Calculated properties

According to r2SCAN+D3(BJ)-ATM, Ta3NbW4 (Cmmm, No. 65) has a volume of 16.7 Å³/atom. According to HSE, NaBaYWO6 (F-43m, No. 216) has a volume of 14.2 Å³/atom. At the r²SCAN level, LuTaSe4 (P2/c, No. 13) shows a volume of 24.5 Å³/atom. At the MACE-MPA-0 (machine-learned potential) level, VO3 (P6_322, No. 182) shows a volume of 12.3 Å³/atom. Measurements on unstrained Ga2O3 (C2/m) find a volume of 10.44 Å³/atom (273 K, diffraction). According to r²SCAN, gallia (Pbcn, No. 60) (biaxial ε∥ = -0.5%, (010) plane) has a volume of 9.3 Å³/atom. According to MACE-MPA-0 (machine-learned potential), Ag3SbO4 (P-43n, No. 218) has a volume of 16.0 Å³/atom. As measured, unstrained CuInS2 (I-42d) has a volume of 21.04 Å³/atom (diffraction). At the r²SCAN level, roquesite (copper indium disulfide) (biaxial ε∥ = +3%, (001) plane) shows a volume of 21.6 Å³/atom. At the GAM level, Pb4SnS4Se (R-3m, No. 166) (biaxial ε∥ = +2%, (0001) plane) shows a volume of 29.8 Å³/atom. According to vdW-DF-cx, RbKAgSb (Ama2, No. 40) has a volume of 35.1 Å³/atom. At the rev-vdW-DF2 level, KRhSe2 (R3m) (+3% biaxial strain in the (0001) plane) shows a volume of 24.2 Å³/atom. At the GGA-PBEsol level, LaScPt2Zn (I-4m2, No. 119) (biaxial ε∥ = -3%, (001) plane) shows a volume of 19.7 Å³/atom. Experiment gives unstrained LaTaO4 (Cmc21) a volume of 13.61 Å³/atom (diffraction). According to r²SCAN, lanthanum orthotantalate (I4_1/a, No. 88) (biaxial ε∥ = +2.4%, (001) plane) has a volume of 14.5 Å³/atom. According to HSE, YNbN2 (R-3m) has a volume of 12.1 Å³/atom. At the r2SCAN+SOC level, Li3ClIBr (Cc, No. 9) shows a volume of 25.8 Å³/atom. According to rVV10, CoPtSe4 (P2/m, No. 10) (+1.5% [010] uniaxial strain) has a volume of 20.3 Å³/atom. According to BEEF-vdW, V6Mo (R-3, No. 148) has a volume of 13.8 Å³/atom.